DFT results

crystal  symmetry  system  observed  theory  result
Mo$_{2}$S$_{2}$SeTe  P3m1  biaxially strained by +1% in the (0001) plane, cell otherwise fixed  -  PBE0  calculated smallest direct gap 2.155 eV
Fe$_{3}$AlH  Pm-3m  -  -  DFT-PBEsol  volume 9.6 Å³ per atom
Nb$_{4}$CN$_{3}$  Pm-3m  -  -  DFT-PBEsol  shear modulus (Hill average) 179.8 GPa; Young's modulus (Hill average) 456.9 GPa; elastic constant C11 749.3 GPa; elastic constant C12 123.9 GPa; elastic constant C44 121.9 GPa; Poisson's ratio (Hill average) 0.271
AgGaOS  P3m1  external pressure of 7.5 GPa  -  DFT-PBE  density of states within about 0.2 eV of the Fermi level 0.331 states/eV per atom
layered perovskite KLaTiO$_{4}$  -  biaxially strained by -2% in the (001) plane  unstrained KLaTiO4 (P4/nmm): volume 14.20 Å³/atom (298 K, diffraction)  DFT-PBEsol  volume 13.8 Å³ per atom
chalcopyrite cadmium silicon arsenide  -  -  -  DFT (LDA)  volume 23.2 Å³ per atom
C15 ZrW$_{2}$  -  biaxially strained by -2.4% in the (001) plane  -  EAM (force field)  lowest optical phonon at the zone centre (negative if imaginary) 82.56 cm⁻¹
Ba$_{2}$ZrTiO$_{6}$  Amm2  -  -  DFT (LDA)  volume 13.5 Å³ per atom